Simulation summary

In the lab, Al0.2In0.8P (P63mc) shows a band gap of 1.8 eV (nanostructure, 300 K, broad cathodoluminescence peak assigned to the shell). We ran GLLB-SC on In4AlP5 (Imm2) (at 2 GPa) and found that its calculated smallest direct gap is 2.002 eV. We ran DFT (PBE) on cubic LaAlO3 ([111] axis strained uniaxially by -1.5%) and found that its energy relative to the unstrained cell is 2.880 meV/atom and its uniaxial stress, positive in tension is -5.630 GPa. When Sc2AlN3 (C2/m, no. 12) (C2/m-ordered, unlike-pair fraction 39%) is calculated with PET-OMAD-S+D3(BJ) (machine-learned potential), the formation energy is -1.9 eV/atom. We ran SevenNet-0 (machine-learned potential) on Ba2HfPbO6 (P4/mmm) and found that its elastic constant C44 is 66.98 GPa. When InGaSeTe (R3m) (-3% biaxial strain in the (0001) plane) is calculated with DFT (r2SCAN), the calculated smallest direct gap is 1.398 eV. When Ga2NCl (P-6m2, no. 187) is calculated with r²SCAN+rVV10, the volume is 20 Å³/atom. We ran DFT (LDA) on ordered In0.2Ga0.4Al0.4P (Imm2, no. 44) (biaxial ε_∥ = -2.4%, (010) plane) and found that its hole mass (harmonic mean over directions) is 0.268 m_e, its energy relative to the unstrained cell is 13.37 meV/atom and its mean in-plane stress, positive in tension is -4.278 GPa. When Ti3MoCN3 (Amm2, no. 38) (biaxial ε_∥ = -2%, (001) plane) is calculated with DFT (r2SCAN), the density of states within about 0.2 eV of the Fermi level is 0.298 states/eV per atom. Experiment gives ZnSe (zinc blende, F-43m) a highest zone-centre phonon of 205 cm⁻¹ (powder, 300 K, Raman scattering). When hexagonal ZnSe is calculated with MACE-MPA-0+D3(BJ) (machine-learned potential) (remark: without LO-TO splitting), the highest zone-center phonon is 212 cm-1. We ran HSE06@PBE on LiInHf2O6 (Pmm2, no. 25) and found that its calculated band gap is 3.7 eV. When TiAl (P4/mmm) is measured, the formation enthalpy is -72.7 kJ/mol. When γ-TiAl (P4/mmm, no. 123) is calculated with PET-OMAD-S (machine-learned potential), the formation energy is -0.4 eV/atom. We ran DFT (PBEsol) on YScIn2N4 (Pm, no. 6) (ε_biax = +3% in the (001) plane, all other strains zero) and found that its hole mass (harmonic mean over directions) is 0.670 m_e, its energy relative to the unstrained cell is 29.28 meV/atom and its mean in-plane stress, positive in tension is 11.78 GPa.